{"compound": "ScInAlN3", "space_group": "Cm", "method": "HSE06 hybrid DFT", "calculated Eg^dir [eV]": 2.993}
{"compound": "orthorhombic InSbPAs", "space_group": "No. 25", "system": "+1.5% biaxial strain in the (010) plane, other dimensions held", "method": "GGA-PBEsol", "average nearest-neighbor distance ⟨dNN⟩ [Å]": 2.689, "shortest P nearest-neighbour distance [Å]": 2.680, "largest P–ligand distance in the first coordination shell [Å]": 3.112}
{"compound": "hexagonal hafnium vanadium nitride (HfVN₂)", "space_group": "No. 187", "system": "+2.4% biaxial strain in the (0001) plane", "method": "GGA-PBEsol", "average DOS within approximately ±0.2 eV of the Fermi level [states/eV per atom]": 0.572, "avg. Fermi velocity vF [10⁵ m/s]": 3.072, "total energy per atom referenced to zero strain [meV atom⁻¹]": 20.29, "direction-averaged in-plane stress σip (positive for tension) [GPa]": 13.18}
{"compound": "cubic intermetallic Na₃In", "space_group": "No. 225", "method": "PET-OMat-S (machine-learned potential)", "remark": "without LO-TO splitting", "ω_max(Γ) [cm⁻¹]": 141}
{"compound": "rhombohedral InBP₂", "space_group": "No. 146", "method": "PBE+D3(BJ)", "density ρ [g/cm^3]": 3.971, "average nearest-neighbor distance ⟨dNN⟩ [Å]": 2.048, "a-axis length [Å]": 6.226, "c [Å]": 21.03, "mean radius of the first coordination shell around the phosphorus site [Å]": 1.916}
{"compound": "cubic lead sulfide (PbS)", "space_group": "No. 225", "system": "on the lattice of PbSe", "method": "PET-OMat-S (machine-learned potential)", "bulk modulus K [GPa]": 29, "measured": "unstrained PbS (galena, Fm-3m): bulk modulus = 59.3 GPa (single crystal, 298 K, from single-crystal elastic constants)"}
{"compound": "Zr2Fe", "space_group": "I4/mcm", "system": "+1.5% uniaxial strain along [100]", "method": "r2SCAN meta-GGA", "lowest zone-center optical phonon frequency (negative if imaginary) [cm⁻¹]": 78.14}
{"compound": "cubic W", "space_group": "No. 229", "method": "r2SCAN meta-GGA", "volume [A^3/atom]": 16, "measured": "volume = 15.85 Å³/atom (diffraction)"}
{"compound": "K3NaLi4S4", "space_group": "P-43m", "method": "HSE06 hybrid DFT", "calculated Eg^dir [eV]": 3.685}
{"compound": "In2AlSbAs2", "space_group": "I-4m2", "system": "-3% biaxial strain in the (001) plane", "method": "DFT-LDA", "volume [A^3/atom]": 27}
{"compound": "orthorhombic aluminum niobium zirconium hydride (AlNbZr₂H₆)", "space_group": "No. 38", "system": "at 1.5 GPa", "method": "rVV10", "density ρ [g/cm^3]": 5.030, "average nearest-neighbor distance ⟨dNN⟩ [Å]": 1.978, "average nearest-neighbor distance at the 8-coordinate Al site [Å]": 2.265}
{"compound": "orthorhombic tantalum niobium phosphide (TaNbP₂)", "space_group": "No. 25", "system": "-2% biaxial strain in the (001) plane", "method": "GGA-PBEsol", "largest P–ligand distance in the first coordination shell [Å]": 2.505, "lattice strain perpendicular to the (001) planes [%]": 2.009}
{"compound": "monoclinic potassium silver selenide (KAg₃Se₂)", "space_group": "No. 12", "system": "+2.4% biaxial strain in the (010) plane", "method": "GGA-PBEsol", "total energy per atom referenced to zero strain [meV atom⁻¹]": 4.723, "direction-averaged in-plane stress σip (positive for tension) [GPa]": 1.320}
{"compound": "hexagonal molybdenum rhenium sulfide (MoReS₄)", "space_group": "No. 187", "method": "r2SCAN+rVV10", "average DOS within approximately ±0.2 eV of the Fermi level [states/eV per atom]": 0.395, "DOS spin polarization near EF [%]": 61.73, "maximum spin magnetic moment on a single atom [μ_B]": 0.783}
{"compound": "tetragonal TiSiO₄", "space_group": "No. 82", "method": "MACE-MPA-0 (machine-learned potential)", "single-crystal elastic constant C11 [GPa]": 46.65, "single-crystal elastic constant C12 [GPa]": -20.12, "single-crystal elastic constant C13 [GPa]": 9.13, "single-crystal elastic constant C33 [GPa]": 48.22, "single-crystal elastic constant C44 [GPa]": -0.04}
{"compound": "gallium sulfide (GaS)", "system": "two-dimensional structure", "method": "DFT-LDA", "electron affinity (EA) [eV]": 3.8}